We ran MACE-MPA-0 (machine-learned potential) on ordered Sn0.5Ge0.5 (Imm2, no. 44) (uniaxial strain ε = +2% along [010]) and found that its volume is 29.3 Å³/atom.

We ran PBEsol on Sc5InN6 (C2/m, no. 12) and found that its volume is 11.4 Å³/atom.

We ran PET-OMat-S (machine-learned potential) on TiVO4 (P2_1/c, no. 14) (uniaxial strain ε = -1.6% along [100]) and found that its volume is 10.4 Å³/atom.

When Li2CO3 (P63/mcm) is calculated with MACE-MPA-0 (machine-learned potential), the volume is 8.5 Å³/atom. Measurements on Li2CO3 (C2/c) find a volume of 9.88 Å³/atom (diffraction).

When HfMoN2 (P-3m1, no. 164) is calculated with PBEsol, the volume is 10.7 Å³/atom.

We ran PW91 on PbSnSTe (P4/mmm) (at 1 GPa) and found that its volume is 30.0 Å³/atom.

When K3Na3Cu6As4 (Cm, no. 8) (-1.5% (001) biaxial strain) is calculated with PET-OMat-S (machine-learned potential), the volume is 22.6 Å³/atom.

We ran PET-OMat-S (machine-learned potential) on Li2ScVRh4 (R-3m, no. 166) and found that its volume is 13.9 Å³/atom.

We ran rev-vdW-DF2 on HfReS2Se2 (P-6m2, no. 187) (+3.6% (0001) biaxial strain) and found that its volume is 22.4 Å³/atom.

When ordered Si0.5Ge0.5 (P3m1, no. 156) (P = 4 GPa) is calculated with GFN1-xTB (tight binding), the volume is 22.1 Å³/atom.

We ran PBE on MnCoNi6 (P4/mmm, no. 123) and found that its volume is 11.2 Å³/atom.

We ran PET-MAD-S 1.6+D3(BJ) (machine-learned potential) on HfSiO4 (P21/c) and found that its volume is 9.9 Å³/atom. In experiments on HfSiO4 (I41/amd), the volume is 10.73 Å³/atom (diffraction).

When Ti2SiCN2 (P3m1) is calculated with PBEsol, the volume is 9.0 Å³/atom.

When BaCaHf2O6 (P4/mmm, no. 123) is calculated with PBE, the volume is 14.4 Å³/atom.

When Cu2SnP2Cl2 (Fmm2) is calculated with PBE+D3(BJ), the volume is 20.6 Å³/atom.

When Li2F (P-3m1, no. 164) (uniaxial strain ε = +0.8% along [11-20]) is calculated with PBEsol, the volume is 11.9 Å³/atom.

When Pb2TiSnO6 (P4/mmm, no. 123) is calculated with SevenNet-0 (machine-learned potential), the volume is 13.3 Å³/atom.

When layered LiCoO2 is calculated with optB88-vdW, the volume is 8.2 Å³/atom. In experiments on it, the volume is 8.06 Å³/atom (diffraction).

When chalcopyrite ZnGeAs2 is calculated with PET-OMat-S (machine-learned potential), the volume is 23.6 Å³/atom. Experimentally, it has a volume of 22.40 Å³/atom (diffraction).

We ran PBE on B1 LaN and found that its volume is 18.7 Å³/atom. In experiments on it, the volume is 18.62 Å³/atom (diffraction).

When GeSi2C2 (R3m, no. 160) (P = 1 GPa) is calculated with GFN1-xTB (tight binding) (remark: doubtful: it relaxed to a cell whose proportions differ from the given one's by over 8%), the volume is 13.8 Å³/atom.

When Sc4InN5 (R-3m) is calculated with PBE, the volume is 11.8 Å³/atom.

We ran PBEsol on Ga3AlAs4 (Pmm2) (+2% uniaxial strain along [100]) and found that its volume is 23.0 Å³/atom.

We ran PBE on WGeSi (I4mm, no. 107) (-2% (001) biaxial strain) and found that its volume is 14.1 Å³/atom.